DFT results

| Compound | Symmetry | Case | Method | Remark | Result | lab value |
|---|---|---|---|---|---|---|
| MoCu | P4/mmm | - | PBEsol | - | lowest optical-branch frequency at the BZ center (negative for an imaginary mode) 166.2 cm⁻¹ | - |
| monoclinic CdZn2O3 | Cm | - | PBEsol | - | average volume per atom 13.2 Å³/atom | - |
| HfTi2Nb3N6 | C2/m | +1% uniaxial strain along [001] | PBEsol | - | longest Nb–X distance (X = first-shell neighbor) 2.259 Å; average lateral strain -0.299 % | - |
| Ag12Sn3Sb | Pmm2 | - | PBEsol | - | longest Sb–X distance (X = first-shell neighbor) 3.015 Å | - |
| rhombohedral GaBAs2 | R3m | +1.5% (0001) biaxial strain | PBEsol | - | strain perpendicular to the (0001) plane -0.575 % | - |
| rhombohedral ZrMoMn2Ru4 | R-3m | - | LDA | - | mean density of states in a window of roughly ±0.2 eV centred on EF 0.776 states/eV per atom; near-EF spin polarization 51.15 %; largest local magnetic moment (spin contribution) 3.187 Bohr magnetons | - |
| rhombohedral Ti2CN | R-3m | - | PBE | - | formation energy -1.35 eV/atom | - |
| monoclinic HfTi2NiSi4 | Pm | -2% (010) biaxial strain | PBEsol | - | mean density of states in a window of roughly ±0.2 eV centred on EF 0.516 states/eV per atom; energy difference ΔE with respect to the unstrained lattice 8.896 meV/atom; avg. in-plane stress (+ = tension) -4.964 GPa | - |
| tetragonal Ba2AlTaO6 | P4/mmm | - | r²SCAN | - | shear modulus (VRH average) 117.5 GPa; Young's modulus (Voigt–Reuss–Hill average) 287.8 GPa; elastic tensor component C11 342.0 GPa; elastic tensor component C12 110.9 GPa; elastic tensor component C13 110.7 GPa | - |
| calcite-type InBO3 | R-3c | - | PBEsol | - | lowest optical-branch frequency at the BZ center (negative for an imaginary mode) 149.5 cm⁻¹; ⟨ε∞⟩ 3.693; polarization-averaged long-wavelength refractive index 1.922; signed birefringence (nε − nω) -0.134 | refractive index 1.8733 (at 643.8 nm, in the basal plane, minimum-deviation prism) |
| MnWO4 | P2/c | +1.5% biaxial strain in the (100) plane | SevenNet-0 (machine-learned potential) | - | average volume per atom 12.4 Å³/atom | unstrained MnWO4 (P2/c): volume 11.58 Å³/atom (diffraction) |
| rhombohedral SrAl2HfO6 | R32 | using the BaAl2HfO6 cell parameters | r²SCAN | - | average nearest-neighbor distance 1.989 Å; avg. NN distance at the Sr site (12 neighbors) 2.709 Å | - |
| rhombohedral Pd | R-3m | - | PBEsol | without LO-TO splitting | highest Γ-point phonon frequency 201 cm⁻¹ | - |
| monoclinic BaSeTe | Cc | - | PBEsol | - | formation energy -1.25 eV/atom | - |
| orthorhombic AlBAs2 | Cmm2 | - | rev-vdW-DF2 | - | average volume per atom 22.7 Å³/atom | - |
| hexagonal SiPb | P6_3mc | - | vdW-DF | - | mean density of states in a window of roughly ±0.2 eV centred on EF 0.083 states/eV per atom | - |